Cu2SnS3 (dicopper tin trisulfide) (Immm) by r²SCAN -> mass density 5.607 g/cc, ⟨d_NN⟩ 2.509 Å, cell parameter a 3.610 Å, b lattice parameter 5.225 Å, cell length c 10.74 Å, average Cu-site bond length (6 nearest neighbors) 2.538 Å; vs measured: Cu2SnS3 (cubic, F-43m): density 4.68 g/cm³ (directly measured)
Co3PdNi4 (C2/m), at 10 GPa by r²SCAN -> calculated E_g 0.00 eV
PdNiCuSn intermetallic (Pmmm), +2.4% shear, axes [001] and [010] by MACE-MPA-0 (machine-learned potential) -> total energy per atom referenced to zero strain 1.522 meV per atom, τ_shear 1.400 GPa
titanium gold carbide Ti2Au2C (R-3m) by HSE -> wavenumber of the lowest-lying optical phonon at the Brillouin zone centre (negative if imaginary) 51.56 1/cm
NaBaSeF (P4/nmm) by GGA-PBEsol -> electron effective mass 0.31 m_0
Zr2YSe4 (P2/m) by r²SCAN -> average volume per atom 24.6 Å³ per atom
Zr2S (P63/mmc), at 5 GPa by HSE12s -> calculated E_g 0.00 eV
mercury indium gallium sulfide HgInGa4S8 (P-42m) by PET-MAD-S 1.6 (machine-learned potential) (remark: doubtful: it relaxed to a cell whose proportions differ from the given one's by over 8%) -> wavenumber of the lowest-lying optical phonon at the Brillouin zone centre (negative if imaginary) 35.07 1/cm
BaEu2Cu6Al3 intermetallic (C2/m), under biaxial strain of +3.6% in the (010) plane by PET-OMat-S (machine-learned potential) -> average volume per atom 22.1 Å³ per atom
zirconium palladium nickel arsenide Zr3PdNi3As4 (Pm) by SCAN (remark: doubtful: it includes the strain energy of another functional's geometry) -> E_f -0.90 eV per atom
lanthanum antimonide La2Sb (I4/mmm), under biaxial strain of +1.2% in the (001) plane by PET-OMat-S (machine-learned potential) -> average volume per atom 33.4 Å³ per atom; vs measured: unstrained La2Sb (I4/mmm): volume 32.32 Å³/atom (diffraction)
Dy2CuO4 (I4/mmm) by r²SCAN -> N(E) within ~0.2 eV of E_F 0.511 states/eV per atom, spin polarisation in the vicinity of the Fermi level -83.89 %, highest spin magnetic moment among all atomic sites 4.876 μB
C16H11N3 (P-1), at 3 GPa by SCC-DFTB+LJ (tight binding) (remark: doubtful) -> direction-averaged hole mass m_h (harmonic mean) 8.254 m_0
ordered Cs0.5Rb1.5PdH4 (P-4), at a pressure of 1 GPa by HSE -> average volume per atom 20.9 Å³ per atom
C6H10N4O (P-1) by vdW-DF3-opt2 -> electron effective mass 2.63 m_0
MnPd11 intermetallic (Immm), ferromagnetic order by r²SCAN (remark: doubtful: it includes the strain energy of another functional's geometry) -> E_f -0.13 eV per atom
Mg2Zr2Mn intermetallic (I4/mmm), uniaxial strain ∥ [110]: -2% by CHGNet 0.3.0 (machine-learned potential) -> total energy per atom referenced to zero strain 1.058 meV per atom, uniaxial tensile stress (negative in compression) -0.669 GPa
LuScO3 (lutetium scandate) (R3c) by GGA-PBEsol -> isotropic shear modulus μ (Hill approximation) 78.31 GPa, aggregate Young's modulus Y (VRH) 203.3 GPa, C11 308.4 GPa, C12 151.3 GPa, C13 105.6 GPa, C33 213.2 GPa
cobalt platinum nickel silicide CoPt3Ni2Si3 (Imm2), uniaxial strain ∥ [001]: +1% by PET-OMat-S (machine-learned potential) -> average volume per atom 13.7 Å³ per atom
lead gallium tantalum oxide Pb4GaTaO8 (Cmmm), at a pressure of 2 GPa by r²SCAN -> cell parameter a 5.547 Å, b lattice parameter 12.90 Å, cell length c 5.541 Å, mass density 10.11 g/cc, ⟨d_NN⟩ 2.125 Å, shortest center-to-vertex distance in the Pb coordination polyhedron 2.403 Å
Ta6Al7 (R-3m), -2% uniaxial strain along [11-20] by EAM (force field) -> average volume per atom 17.4 Å³ per atom
Zr6RuRh intermetallic (I4/mmm) by PET-OMat-S (machine-learned potential) -> C44 50.01 GPa, polycrystalline Poisson's ratio ν (Hill average) 0.323, isotropic aggregate V_P 4.749 km/s, transverse elastic wave velocity in the polycrystal 2.430 km/s, Debye temperature from elastic wave velocities 297.3 K
C4H10N4S2 (P-1), at 4 GPa by rVV10 (remark: doubtful) -> direction-averaged hole mass m_h (harmonic mean) 1.964 m_0
vacancy-ordered double perovskite Cs2PtBr6 (Fm-3m) by MACE-MPA-0 (machine-learned potential) -> bulk modulus K 10 GPa
AlGa2NiIr2Ti3 (Amm2) by SevenNet-0 (machine-learned potential) (remark: without LO-TO splitting) -> ω_max(Γ) 275 1/cm
Ta2Au intermetallic (I4/mmm) by PET-OMat-S (machine-learned potential) -> average volume per atom 17.9 Å³ per atom
Hf3Mn2Pd intermetallic (P4/mmm) by DFT-LDA -> calculated E_g 0.00 eV
PuCo3 (R-3m), +1.5% biaxial strain in the (0001) plane, other dimensions held by DFT-LDA (remark: doubtful) -> net magnetic moment μ 0.42 Bohr magnetons per atom
Bi3SbSe2Te4 (Pm), under biaxial strain of +1% in the (010) plane by evGW0@r²SCAN -> calculated E_g 0.64 eV
Al2Ni intermetallic (I4_1/amd) by MACE-MPA-0 (machine-learned potential) -> average volume per atom 14.3 Å³ per atom
Ta3W2Mo3 intermetallic (Imm2) by EAM (force field) (remark: without LO-TO splitting) -> ω_max(Γ) 241 1/cm
CeAgCd2 intermetallic (Fm-3m) by GGA-PBEsol -> net magnetic moment μ 0.17 Bohr magnetons per atom